Calculated properties

- SiGeO₄ in F4̄3m: rigid-ion Morse (force field) (remark: without LO-TO splitting) highest phonon wavenumber at q = 0 (without LO–TO splitting) 1112 cm⁻¹
- RbCsH₂ in R3̄m: PBE lowest optical phonon frequency at Γ (imaginary shown as negative) 41.46 cm⁻¹
- Hg₃Pb₂Te₅ in I4̄m2: LDA computed lowest direct band-gap energy E_dir 0.575 eV
- VTiP₂S₆, nanosheet, isotropic in-plane strain of +1.6%: PET-OMat-S (machine-learned potential) strain energy 3.979 meV atom⁻¹, mean in-plane stress (σ_xx + σ_yy)/2 (negative in compression) 1.273 N/m
- Al₃GaInAs₅ in R3m: PET-MAD-S 1.6 (machine-learned potential) Voigt–Reuss–Hill shear modulus 36.37 GPa, polycrystalline Young's modulus (Hill) 91.81 GPa, C11 118.7 GPa, C12 40.10 GPa, C13 32.58 GPa, C33 131.3 GPa
- GaInN₂ in P3m1: PBEsol (remark: doubtful: the gap is so narrow that the bands may be inverted) CBM effective mass 0.04 mₑ
- ZrHfO₄ in P2₁/m, lattice parameters set to HfTiO₄ values: PBE0 computed energy gap 7.10 eV
- Al₂GaInSb₄ in P1, Cm ordering, 54% unlike pairs: PBEsol computed energy gap 0.18 eV
- ZrCo₆SiGe₅ in P6mm, under 2.5 GPa pressure: PBEsol unit cell dimension a 4.947 angstrom, c lattice constant 7.668 angstrom, theoretical density 8.542 g/cm³, mean nearest-neighbor separation 2.411 angstrom, shortest Co–X distance (X in the first shell) 2.383 angstrom, longest center-to-vertex distance in the Co coordination polyhedron 2.583 angstrom
- Fe₄RbCsAs₄ in Cmmm, -2.4% biaxial strain parallel to (100): PBE computed energy gap 0.00 eV
- Ge₂SSe in Pmn2₁: LDA volume 20.5 A^3/atom
- GaInTe₂ in P4/mmm: r2SCAN unit cell dimension a 4.290 angstrom, c lattice constant 6.075 angstrom, theoretical density 6.532 g/cm³, mean nearest-neighbor separation 3.033 angstrom
- GaTe, nanosheet, in-plane uniaxial ε = +3%, ⊥ shortest lattice translation: HSE06 ionization potential (IP) 5.68 eV
- Zn₄Te₂SSe in Amm2, under 6 GPa pressure: TASK hole effective mass (harmonic mean over directions) 0.301 mₑ
- GaInS₂ in I222: r2SCAN computed lowest direct band-gap energy E_dir 0.350 eV
- NaBiTe2 in I41/amd, +6.75% shear strain between [110] and [001]: LDA (remark: doubtful: the cells may differ in a second way, such as a distortion that only some of them made, so their differences needn't come from the stated change) strain energy 4.571 meV atom⁻¹, shear component of the stress tensor 0.782 GPa
- Zn₂SeTe in P4̄m2: LDA volume 24.5 A^3/atom
- GeBiSbTe₄, nanosheet: HSE06@PBE computed lowest direct band-gap energy E_dir 0.929 eV
- Ti₄CN₃ in C2/m: LDA (VWN) computed energy gap 0.00 eV
- rock salt LiI: r2SCAN unit cell dimension a 5.995 angstrom, theoretical density 4.127 g/cm³, mean nearest-neighbor separation 2.997 angstrom, shortest I–X distance (X in the first shell) 2.997 angstrom, longest center-to-vertex distance in the I coordination polyhedron 2.997 angstrom [experimental value: a = 6 Å (rock salt, X-ray diffraction), density 4.08 g/cm³ (cubic)]
- CoBiTe in P2/m, +1.2% uniaxial strain along [100]: PET-MAD-S 1.6 (machine-learned potential) strain energy 0.859 meV atom⁻¹, applied uniaxial stress (σ > 0 for tension) 1.022 GPa
- La2Mn2O3Se2 in I4/mmm, spins alternating (101) planes: PBE max. atomic spin moment m_s 3.722 μB, energy relative to the FM-initialized state -258.9 meV per Mn atom [experimental value: La2Mn2O3Se2 (I4/mmm): ordered moment 4.223 μB (for Mn, 12 K, time-of-flight neutron powder diffraction)]
- ZnMgO₂ in R3m: PBE+D4 volume 12.3 A^3/atom
- B1 LaN: PBEsol formation energy from the elements -1.40 eV/atom [experimental value: formation enthalpy -72 kcal/mol (298 K)]
- B2 CsF: GW (G0W0 from LDA) computed energy gap 9.16 eV [experimental value: CsF (NaCl structure, Fm-3m): band gap 9.8 eV]
- SrKCO₃F in P6̄m2, +2% biaxial strain parallel to (0001): PBEsol volume 16.4 A^3/atom [experimental value: unstrained SrKCO3F (P-6m2): volume 16.07 Å³/atom (293 K, diffraction)]
- SbBN₂ in P6̄m2, lattice parameters set to AlBN₂ values: PW91 (remark: doubtful) mean Fermi speed 4.374 10⁵ m/s
- Al₈CuPtIr₂ in C222, +2.4% [001] uniaxial strain: MACE-MPA-0 (machine-learned potential) volume 15.9 A^3/atom
- VTi3Si8 in Amm2: optB86b-vdW (remark: doubtful: it includes the strain energy of another functional's geometry) formation energy from the elements -0.50 eV/atom
- NbAlO₄ in P4̄m2, under 6 GPa pressure: GW (G0W0 from PBE) computed lowest direct band-gap energy E_dir 3.549 eV
- CdSbAlS₄ in I4̄: revPBE (remark: doubtful: it includes the strain energy of another functional's geometry) formation energy from the elements -0.48 eV/atom
- Eu6Co6P17 in I-43m: PBE+U volume 18.6 A^3/atom